Computed values

CuZnSn2O6 (#146) / vdW-DF-cx (remark: doubtful: it includes the strain energy of another functional's geometry) / formation energy per atom: -1.39 eV per atom
SnTe, freestanding sheet / SCAN / calculated VBM–CBM gap: 0.62 eV
PbSn (#22), ε_biax = -1% in the (100) plane / DFT (PBEsol) / maximum first-shell bond length around lead: 3.232 angstrom / strain perpendicular to the (100) plane: 0.842 %
GeSiCSn (#25), under 20 GPa pressure / DFT (PBEsol) / unit-cell edge length a: 2.997 angstrom / b-axis length: 3.952 angstrom / lattice parameter c: 5.148 angstrom / calculated density: 6.303 g/cc / ⟨d_NN⟩: 2.019 angstrom / distance from tin to the closest atom in its first coordination shell: 2.143 angstrom
MgZnCu (#74), ε_[100] = +1.2%, uniaxial / PBE+D3(BJ) (remark: doubtful) / elastic strain energy: 1.203 meV/atom
cubic Cs2AgInCl6, under 0.5 GPa pressure / PBE0@PBE / calculated VBM–CBM gap: 3.12 eV
Hf2Ni2Al (P4/mbm), +1.6% biaxial strain in the (001) plane / PET-MAD-S 1.6 (machine-learned potential) / V/N: 16.1 Å^3/atom
cubic LaAlO3 (#221), ε_biax = -1.5% in the (001) plane / PET-OMAD-S (machine-learned potential) / elastic strain energy: 5.716 meV/atom / mean in-plane normal stress in the tension-positive convention: -5.873 GPa
Zr2PbO3 (#187) / DFT (PBE) / density of states within about 0.2 eV of the Fermi energy: 0.554 states/eV per atom
Hf3Nb2 (P3m1) / MACE-MPA-0 (machine-learned potential) / formation energy per atom: 0.17 eV per atom
ordered GaP0.5As0.5 (#8), ε_biax = -1% in the (100) plane / r2SCAN meta-GGA (remark: doubtful) / electron effective mass: 0.18 m₀
NbN (I41md), -1% biaxial strain in the (100) plane / DFT (PBE) / calculated direct band gap: 0.549 eV
ordered WSe0.25Te1.75 (#6), ε_biax = +4.5% in the (001) plane / PBE+D3(BJ) / density of states within about 0.4 eV of the Fermi energy: 0.352 states/eV per atom / elastic strain energy: 47.64 meV/atom / mean in-plane normal stress in the tension-positive convention: 6.592 GPa
NaLiMn3O7 (#69) / PBE+U / largest local spin magnetic moment μ_spin: 3.140 μ_B
AuCu3Sn4 (#10), ε_biax = +1% in the (001) plane / DFT (PBEsol) / density of states within about 0.2 eV of the Fermi energy: 0.328 states/eV per atom / mean in-plane normal stress in the tension-positive convention: 1.004 GPa
ScAuGe (#216) / DFT (PBE) / V/N: 20.7 Å^3/atom [measured: ScAuGe (P63mc): volume = 18.34 Å³/atom (diffraction)]